Formula & Space group & System & Functional & Volume [Å³/atom] & measured \\
\hline
PbSiC$_2$ & No. 156 & - & GGA-PBEsol & 14.0 & - \\
Sn$_2$GeSi$_3$N$_8$ & No. 6 & -3% biaxial strain in the (001) plane & GGA-PBEsol & 12.0 & - \\
C14 HfFe$_2$ & - & - & CHGNet 0.3.0 (machine-learned potential) & 14.2 & - \\
L12 PaIr$_3$ & - & - & optB86b-vdW & 16.9 & volume 16.57 Å³/atom (diffraction) \\
WS2 & P63/mmc & -3% biaxial strain in the (0001) plane & GFN1-xTB (tight binding) & 16.2 & unstrained WS2 (P63/mmc): volume 17.68 Å³/atom (diffraction) \\
antifluorite sodium selenide & - & - & MS2 & 25.8 & volume 26.31 Å³/atom (diffraction) \\
cubic cesium strontium bromide & - & - & GGA-PBE & 43.8 & - \\
lutetium niobate & No. 115 & - & GGA-PBE & 11.5 & - \\
C40 vanadium disilicide & - & - & MACE-MPA-0 (machine-learned potential) & 12.6 & volume 12.82 Å³/atom (diffraction) \\
CSi$_3$ & No. 156 & +0.5% biaxial strain in the (0001) plane & r²SCAN & 14.9 & - \\
AcN & P63mc & - & rSCAN & 24.9 & - \\
PtNiAl$_3$ & No. 156 & - & GGA-PBEsol & 14.7 & - \\
NbSi$_2$C$_3$ & No. 156 & - & GGA-PBEsol & 11.6 & - \\
Ga3Al3N5As & Cm & - & GGA-PBEsol & 12.6 & - \\
TiSi$_3$O$_8$ & No. 156 & +4.5% biaxial strain in the (10-10) plane & rigid-ion Morse (force field) & 19.4 & - \\
Eu$_2$OTe & No. 166 & +1.6% uniaxial strain along [11-20] & MACE-MPA-0 (machine-learned potential) & 24.1 & - \\
24R-SiC & R3m & -3% biaxial strain in the (0001) plane & GGA-PBEsol & 9.8 & unstrained SiC (24-layer polytype, R3m): volume 10.37 Å³/atom (diffraction) \\
HfTi$_3$N$_4$ & No. 12 & -1% biaxial strain in the (100) plane & r²SCAN & 10.0 & - \\
Pd$_6$GeSi$_2$ & No. 174 & at 9 GPa & GGA-PBEsol & 13.6 & - \\
CdB$_2$ZrO$_6$ & No. 148 & +1% biaxial strain in the (0001) plane & GGA-PBE & 11.4 & - \\
InAl$_2$P$_3$ & No. 44 & - & GGA-PBEsol & 21.9 & - \\
TiZrN$_2$ & No. 123 & at 2 GPa & r²SCAN & 10.9 & - \\
Ag$_2$CaSiO$_4$ & No. 121 & - & r²SCAN & 13.5 & - \\
w-BN & P63mc & - & LDA & 5.8 & BN (F-43m): volume 5.91 Å³/atom (diffraction) \\